Within mBJ, FeLiP<sub>2</sub>O<sub>7</sub> (space group P2<sub>1</sub>) (remark: not the ground state) is found to have a maximum local spin moment of 4.258 μB. In experiments on it, the ordered moment is 4.6 μB (for Fe, at 1.5 K). Within PBE+U, Fe<sub>2</sub>Ca<sub>2</sub>O<sub>5</sub> (space group Cc) is found to have a maximum local spin moment of 4.210 μB. Experimentally, Fe2Ca2O5 (Pnma) has an ordered moment of 4.5 μB (for Fe, 4.2 K).